Simulation summary

Pd6GeSi2 in P-62m
functional: SevenNet-0 (machine-learned potential)
remark: doubtful: it relaxed to a cell whose proportions differ from the given one's by over 8%
volume: 15 Å³ per atom

Cs2PbZnBr6 in Pmm2, at 2 GPa
functional: BLYP+D3
volume: 36 Å³ per atom

tetragonal AlV2O4 in I41/amd, No. 141, -1.5% biaxial strain parallel to (001)
functional: SevenNet-l3i5 (machine-learned potential)
volume: 11 Å³ per atom
experimental value: unstrained AlV2O4 (Fd-3m): volume 9.82 Å³/atom (diffraction)

hexagonal boron phosphide in P-6m2, No. 187
functional: rev-vdW-DF2
volume: 16 Å³ per atom
experimental value: BP (F-43m): volume 11.77 Å³/atom (diffraction)

orthorhombic HfGeSi2O8 in Imm2, No. 44
functional: DFT-PBEsol
volume: 10 Å³ per atom

monoclinic WGeSi in Cm, No. 8, -1% biaxial strain parallel to (001)
functional: DFT-PBE
volume: 14 Å³ per atom

zinc-blende ZnSe, +2.4% biaxial strain parallel to (001)
functional: DFT-PBEsol
volume: 23 Å³ per atom
experimental value: unstrained ZnSe (F-43m): volume 22.76 Å³/atom (diffraction)

trigonal ZnCdMg2O4 in P3m1, No. 156, +1% biaxial strain parallel to (11-20)
functional: WC
volume: 13 Å³ per atom

monoclinic CSi4 in Cm, No. 8
functional: DFT-PBE
volume: 16 Å³ per atom

NbSiC2 in P63mc
functional: DFT-PBE
volume: 12 Å³ per atom

orthorhombic NbFePb2O6 in Pmm2, No. 25, ferromagnetic
functional: DFT-PBEsol
volume: 13 Å³ per atom

MgSn3O4 in P4mm
functional: optB88-vdW
volume: 18 Å³ per atom

monoclinic YLa3O6 in Cm, No. 8
functional: DFT-r2SCAN
volume: 16 Å³ per atom

hexagonal titanium dioxide in P6222, No. 180
functional: MACE-MPA-0 (machine-learned potential)
volume: 20 Å³ per atom
experimental value: TiO2 (P42/mnm): volume 10.41 Å³/atom (diffraction)

zinc-blende gallium antimonide in F-43m, No. 216
functional: DFT-PBEsol
volume: 29 Å³ per atom

Pb2HfZrO6 in P4/mmm
functional: r2SCAN+rVV10
volume: 14 Å³ per atom

layered LiCoO2 in R-3m
functional: MACE-MPA-0 (machine-learned potential)
volume: 8 Å³ per atom
experimental value: volume 8.04 Å³/atom (298 K, diffraction)

orthorhombic Fe2TiHfH2 in Amm2, No. 38
functional: PET-OMat-S (machine-learned potential)
volume: 10 Å³ per atom

trigonal GeSSe in P3m1, No. 156
functional: r2SCAN+rVV10
volume: 21 Å³ per atom

orthorhombic SnSi3C4 in Amm2, No. 38, +3% [001] uniaxial strain
functional: revPBE
volume: 12 Å³ per atom

tetragonal NiCoIrSi6 in I4mm, No. 107
functional: DFT-PBE
volume: 14 Å³ per atom

CaTeO4 in P6222
functional: MACE-MPA-0 (machine-learned potential)
volume: 19 Å³ per atom
experimental value: CaTeO4 (Pna21): volume 16.87 Å³/atom (293 K, diffraction)

orthorhombic InB7N8 in Cmm2, No. 35, at a pressure of 8 GPa
functional: GFN1-xTB (tight binding)
volume: 9 Å³ per atom

trigonal SnTiS3Se in P3m1, No. 156
functional: PBE+D3(BJ)
volume: 21 Å³ per atom